Computed values

Al$_{3}$PAs$_{2}$ (space group I$\bar{4}$m2) | SevenNet-0 (machine-learned potential) | average volume per atom 22.5 A^3/atom
Y4As2S3 (space group P-6m2) | GGA-PBEsol | average volume per atom 24.6 A^3/atom
ZnBaAsF (space group P4/nmm) | GGA-PBEsol | average volume per atom 20.9 A^3/atom
SnS$_{2}$ (space group I$\bar{4}$2d) | MACE-MPA-0 (machine-learned potential) | average volume per atom 29.7 A^3/atom
ZnIn3Al6 (space group P1) | MACE-MPA-0 (machine-learned potential) | average volume per atom 20.4 A^3/atom
V$_{3}$Nb$_{2}$TaN$_{6}$ (space group P$\bar{6}$) | PET-MAD-S 1.6 (machine-learned potential) | average volume per atom 10.5 A^3/atom
Cs3RbAu7Sn2 (space group R3m) | GGA-PBEsol | average volume per atom 30.4 A^3/atom
ordered YScIn$_{0.5}$Ga$_{0.5}$N$_{3}$ (space group C2) | MACE-MPA-0 (machine-learned potential) | average volume per atom 12.8 A^3/atom
ordered PbTe$_{0.5}$S$_{0.5}$ (space group P4/mmm) | MACE-MPA-0 (machine-learned potential) | average volume per atom 31.8 A^3/atom
CaF2-type Ga$_{2}$Pt | PET-OMAD-S (machine-learned potential) | average volume per atom 17.3 A^3/atom [experiment: volume 17.21 Å³/atom (diffraction)]
VMnB2 (space group Amm2) | GGA-PBEsol | average volume per atom 8.4 A^3/atom
TaC (space group F$\bar{4}$3m) | GGA-PBEsol | average volume per atom 13.8 A^3/atom [experiment: TaC (Fm-3m): volume 11.04 Å³/atom (diffraction)]
NaSc3HgSb2As2 (space group #35) | GGA-PBE | average volume per atom 30.5 A^3/atom
Ga2NAs (space group P3m1) | PET-OMat-S (machine-learned potential) | average volume per atom 17.3 A^3/atom
PbSn2O3 (space group Pmmn) | LDA | average volume per atom 17.4 A^3/atom
NiRuGe$_{2}$ (space group P2$_{1}$) | MACE-MPA-0 (machine-learned potential) | average volume per atom 13.7 A^3/atom